[PBEsol] C15 Mo2Zr, under an applied pressure of 2.5 GPa: a-axis length = 7.500 Å, mass density = 8.914 g/cm³, average distance from each atom to its closest neighbor = 2.804 Å, shortest center-to-vertex distance in the Mo coordination polyhedron = 2.652 Å, d_max from Mo to its first coordination shell = 2.652 Å, relative change in volume ΔV/V0 = -1.184 %; vs observed: Mo2Zr (C15 Laves, Fd-3m) at ambient pressure: density = 8605 kg/m³, or 8.605 g/cm³ (polycrystal, X-ray density); Mo2Zr (Fd-3m) at ambient pressure: a = 7.589 Å